Sc2ZrN3 [I4/mmm] by r²SCAN+rVV10 => mean density of states in a window of roughly ±0.2 eV centred on E_F 0.174 states/eV per atom
SnGe5Si2 [Cmm2], under biaxial strain of +4.5% in the (001) plane by GFN1-xTB (tight binding) => mean density of states in a window of roughly ±0.2 eV centred on E_F 0.074 states/eV per atom, energy relative to the unstrained structure 28.59 meV per atom, mean biaxial stress (tension positive) 3.927 GPa
VSe2 [P63mc] by r²SCAN+D3(BJ) => mean density of states in a window of roughly ±0.2 eV centred on E_F 0.510 states/eV per atom, spin polarization near the Fermi level 84.37 %, maximum site-projected spin moment 1.298 Bohr magnetons
tetragonal YC2 [I4/mmm], -1% uniaxial strain along [110] by HSE06 => mean density of states in a window of roughly ±0.2 eV centred on E_F 0.223 states/eV per atom, mean Fermi speed 10.53 10⁵ m/s, energy relative to the unstrained structure 0.941 meV per atom, stress along the uniaxial loading direction (positive for tension) -2.146 GPa
Zr2P2O [C2/m], under biaxial strain of -2% in the (100) plane by SG4 => mean density of states in a window of roughly ±0.2 eV centred on E_F 0.186 states/eV per atom, energy relative to the unstrained structure 11.26 meV per atom, mean biaxial stress (tension positive) -5.027 GPa
NiAs-type chromium(II) selenide by r²SCAN+SOC (remark: not the ground state) => mean density of states in a window of roughly ±0.2 eV centred on E_F 0.352 states/eV per atom, maximum site-projected spin moment 3.892 Bohr magnetons, largest orbital moment magnitude on any atom 0.004 Bohr magnetons; vs measured: ordered moment = 2.9 μB (powder, for Cr, in the basal plane, neutron diffraction)
Ga3AsSb2 [P-3m1], in the In3AsSb2 lattice by PBEsol => mean density of states in a window of roughly ±0.2 eV centred on E_F 0.564 states/eV per atom
Cr5Pb [Cmmm], in the V5Pb lattice by BEEF-vdW (remark: doubtful) => mean density of states in a window of roughly ±0.2 eV centred on E_F 0.835 states/eV per atom, spin polarization near the Fermi level -21.79 %, maximum site-projected spin moment 2.530 Bohr magnetons
Ti4ZrN4 [I4/m], -1.5% biaxial strain in the (001) plane by r²SCAN+SOC => mean density of states in a window of roughly ±0.2 eV centred on E_F 0.481 states/eV per atom
PdPtNi2 [P4/mmm], in the FePtNi2 lattice by PBEsol => mean density of states in a window of roughly ±0.2 eV centred on E_F 1.534 states/eV per atom, mean Fermi speed 2.803 10⁵ m/s, spin polarization near the Fermi level -49.04 %, maximum site-projected spin moment 0.671 Bohr magnetons
Mg3AuAl3Si2 [P-62m] by TM => mean density of states in a window of roughly ±0.2 eV centred on E_F 0.281 states/eV per atom
WRu2Ir [Cmcm] by optB88-vdW => mean density of states in a window of roughly ±0.2 eV centred on E_F 0.648 states/eV per atom
TiSeTe [P-3m1] by BEEF-vdW => mean density of states in a window of roughly ±0.2 eV centred on E_F 0.485 states/eV per atom
Ba2Zn [Amm2] by PBEsol => mean density of states in a window of roughly ±0.2 eV centred on E_F 0.916 states/eV per atom, mean Fermi speed 3.123 10⁵ m/s, VRH shear modulus G 7.54 GPa, E_VRH 19.47 GPa, direction-averaged Drude plasma frequency 2.457 eV, mean ρ_0 × λ over crystal directions 29.23 10⁻¹⁶ Ω m²
Pb5Sn3 [R3m] by HSE06 => mean density of states in a window of roughly ±0.2 eV centred on E_F 0.165 states/eV per atom, VRH shear modulus G 15.15 GPa, E_VRH 39.43 GPa, C11 56.88 GPa, C12 23.19 GPa, C13 19.37 GPa
Zn2SbTe [P-6m2] by LDA (VWN) => mean density of states in a window of roughly ±0.2 eV centred on E_F 0.401 states/eV per atom
HfNb3CN3 [Pm-3m] by LDA => mean density of states in a window of roughly ±0.2 eV centred on E_F 0.442 states/eV per atom
ZnAu2Al [Cm] by HSE06 => mean density of states in a window of roughly ±0.2 eV centred on E_F 0.188 states/eV per atom, mean Fermi speed 12.35 10⁵ m/s
Ta2IrCo3 [R-3m] by HISS => mean density of states in a window of roughly ±0.2 eV centred on E_F 0.407 states/eV per atom, spin polarization near the Fermi level 9.81 %, maximum site-projected spin moment 1.930 Bohr magnetons
Mg3Au2Cu [Cmmm], on the lattice of Mg3Ir2Cu by mBEEF => mean density of states in a window of roughly ±0.2 eV centred on E_F 0.247 states/eV per atom
VNi6Bi [P4/mmm], -3% biaxial strain in the (001) plane, other dimensions held by PBEsol (remark: doubtful: the average over energy may be far from the value at the Fermi level itself, and can even change the other way) => mean density of states in a window of roughly ±0.2 eV centred on E_F 0.759 states/eV per atom
Hf3TiCN3 [Pmmm] by r2SCAN => mean density of states in a window of roughly ±0.2 eV centred on E_F 0.358 states/eV per atom
CuAsTe [P-3m1] by r²SCAN+SOC => mean density of states in a window of roughly ±0.2 eV centred on E_F 0.314 states/eV per atom
La6Cu3Ni [Amm2] by HSE12s+SOC => mean density of states in a window of roughly ±0.2 eV centred on E_F 0.899 states/eV per atom
MgPd5 [Cmmm], external pressure of 4.5 GPa by PBEsol => mean density of states in a window of roughly ±0.2 eV centred on E_F 1.005 states/eV per atom
barium pernitride [I4/mmm] by HSE06 => mean density of states in a window of roughly ±0.2 eV centred on E_F 0.442 states/eV per atom, mean Fermi speed 6.644 10⁵ m/s
ScZrCu4Ga2 [P-6m2] by r²SCAN+SOC => mean density of states in a window of roughly ±0.2 eV centred on E_F 0.401 states/eV per atom
CaZr2Ir2 [I4/mmm], +3% biaxial strain in the (001) plane by r2SCAN => mean density of states in a window of roughly ±0.2 eV centred on E_F 0.769 states/eV per atom, energy relative to the unstrained structure 18.55 meV per atom, mean biaxial stress (tension positive) 4.336 GPa
Ru2Rh3Al5 [P4/mmm] by PBEsol => mean density of states in a window of roughly ±0.2 eV centred on E_F 0.333 states/eV per atom, VRH shear modulus G 121.3 GPa, E_VRH 306.4 GPa, C11 370.4 GPa, C12 139.4 GPa, C13 136.2 GPa
ZrTiGeSi3 [C2] by r2SCAN => mean density of states in a window of roughly ±0.2 eV centred on E_F 0.328 states/eV per atom, direction-averaged Drude plasma frequency 5.337 eV, mean ρ_0 × λ over crystal directions 12.88 10⁻¹⁶ Ω m²
TaAgAl2 [P4/mmm] by PBEsol => mean density of states in a window of roughly ±0.2 eV centred on E_F 0.296 states/eV per atom, mean Fermi speed 5.582 10⁵ m/s, VRH shear modulus G 51.84 GPa, E_VRH 137.8 GPa, C11 283.9 GPa, C12 44.21 GPa
La2Ga3C [Imm2] by AM05 => mean density of states in a window of roughly ±0.2 eV centred on E_F 0.468 states/eV per atom